HSE06 run on Al6N5As (#146), (0001) plane strained biaxially by -1% finished: cell parameter a = 5.573 Å, c lattice constant = 15.74 Å, volumetric mass density = 3.610 g/cm³, average nearest-neighbor distance = 1.934 Å, shortest center-to-vertex distance in the As coordination polyhedron = 2.277 Å, longest As bond length in the first coordination shell = 2.278 Å
LDA+SOC run on BaTiO3 (#194) finished: average volume per atom = 13.7 A^3/atom; vs experiment: BaTiO3 (R3m): volume 12.84 Å³/atom (diffraction)
HSE06 run on LaMnPtGe2 (#119) finished: net spin moment = 0.00 μ_B/atom
HSEsol run on GdNiO2 (P4/mmm) finished: net spin moment = 2.00 μ_B/atom
PBEsol+DMFT run on Rh2CoBi (#139) finished: calculated energy band gap = 0.00 eV
SCAN+rVV10 run on In2B2PAs3 (#8) (remark: doubtful: the gap is so narrow that the bands may be crossed or inverted) finished: calculated minimum direct band gap = 0.031 eV
HSE06 run on Cu2CdSiS4 (Aem2) (remark: doubtful: it includes the strain energy of another functional's geometry) finished: ΔHf = -0.50 eV per atom
r2SCAN run on MoS2 (#205), P = 2 GPa finished: net spin moment = 0.67 μ_B/atom
r2SCAN run on Ge7Si6C3 (#160) finished: average volume per atom = 17.5 A^3/atom
MACE-MPA-0 (machine-learned potential) run on HfWN2 (#174), (10-10) plane strained biaxially by +1.6% finished: strain energy = 3.079 meV per atom, ⟨σ∥⟩ (tension positive) = 3.255 GPa
LDA run on PbH4 (#217) (remark: doubtful: it includes the strain energy of another functional's geometry) finished: ΔHf = 0.41 eV per atom
PBEsol run on GaAl3BP5 (#160), (10-10) plane strained biaxially by -1% finished: hole effective mass (harmonic mean over directions) = 0.309 m_0, strain energy = 2.314 meV per atom, ⟨σ∥⟩ (tension positive) = -1.974 GPa
PBEsol run on CrMn2Pd (#225) (remark: doubtful; without LO-TO splitting) finished: top zone-centre optical mode = 232 cm-1
HSE06 run on Ba2Cu2Cd2Te5 (P1), at 1.5 GPa finished: longest Cd bond length in the first coordination shell = 3.105 Å, relative volume variation = -4.560 %
r2SCAN run on CrPt2 (#71) (remark: not the ground state; doubtful) finished: ΔHf = -0.10 eV per atom
PBEsol run on X2-Y2SiO5, (010) plane strained biaxially by +0.5% finished: average volume per atom = 13.3 A^3/atom; vs experiment: unstrained Y2SiO5 (C2/c): volume 13.32 Å³/atom (diffraction)